DFT results

vdW-DF3-opt2 predicts that Al<sub>3</sub>NiRu<sub>2</sub> (#164) has a mean atomic volume of 12.9 Å3/atom.

PBEsol gives Ag<sub>4</sub>AuIn (#10) a mean atomic volume of 17.4 Å3/atom.

HSE06 gives AlInMgSc (#47) a mean atomic volume of 20.3 Å3/atom.

MACE-MPA-0 (machine-learned potential) predicts that Cd<sub>2</sub>Mg<sub>2</sub>O<sub>5</sub>Zn (#44) has a mean atomic volume of 14.0 Å3/atom.

LDA gives Mg<sub>2</sub>S<sub>3</sub>SeZn<sub>2</sub> (#156) a mean atomic volume of 21.1 Å3/atom.

r²SCAN+SOC gives As<sub>3</sub>Nb<sub>3</sub>PSb<sub>2</sub>Ta<sub>3</sub> (#5) ((001) in-plane biaxial strain of -1.5%) a mean atomic volume of 18.0 Å3/atom.

MACE-MPA-0 (machine-learned potential) predicts that BeK<sub>2</sub>O<sub>2</sub> (#139) has a mean atomic volume of 18.6 Å3/atom.

SevenNet-l3i5 (machine-learned potential) predicts that AgAl (#198) has a mean atomic volume of 16.9 Å3/atom. When AgAl (R-3m) is measured, the volume is 17.18 Å³/atom (diffraction).

r²SCAN+D4 predicts that KLi<sub>2</sub>RbTe<sub>2</sub> (#99) has a mean atomic volume of 31.1 Å3/atom.

SevenNet-0 (machine-learned potential) predicts that BaN<sub>6</sub> (barium diazide) (#70) has a mean atomic volume of 18.3 Å3/atom.

r²SCAN+rVV10 gives NiZn<sub>5</sub> (#155) a mean atomic volume of 12.8 Å3/atom.

PET-OMAD-S+D3(BJ) (machine-learned potential) gives ZrNBr (zirconium nitride bromide) (#59) a mean atomic volume of 20.1 Å3/atom. In the lab, it shows a volume of 21.37 Å³/atom (diffraction).